With HSE06+D3(BJ), we obtain for C$_4$H$_2$N$_{10}$O$_7$ (Pc) (under 6 GPa pressure) a computed band gap of 3.35 eV.
Calculations on hcp Ru (P63/mmc) (-1.6% biaxial strain in the (0001) plane) with DFT-HSE06 yield a volume of 12.9 Å³ per atom. Experiment gives unstrained Ru (P63/mmc) a volume of 13.55 Å³/atom (diffraction).
Calculations on Mo$_3$TaS$_4$Te$_4$ (Pm) with optPBE-vdW yield a density of states within about 0.4 eV of the Fermi level of 0.308 states/eV per atom.
Calculations on Ga$_6$Cs (Pm$\bar{3}$m) with DFT-PBEsol yield a Poisson's ratio (Hill average) of 0.371, a longitudinal speed of sound in a polycrystal of 3.337 km/s, a transverse speed of sound in a polycrystal of 1.511 km/s and an elastic Debye temperature of 161.8 K.
With DFT-PBEsol, we obtain for Zn$_3$Cd$_2$S$_2$Se$_3$ (Imm2) an elastic Debye temperature of 247.1 K.
With DFT-HSE06, we obtain for Li2O (Pnma) (at 4 GPa) a computed smallest direct gap of 8.028 eV and a hole mass (harmonic mean over directions) of 1.418 m_e.
With DFT (LDA), we obtain for inverse Heusler CoFe$_2$Si (F$\bar{4}$3m) (+1% (001) biaxial strain) a volume of 10.3 Å³ per atom.
With DFT-PBEsol, we obtain for SnIn$_3$Au$_8$ (R3m) a volume of 19.9 Å³ per atom.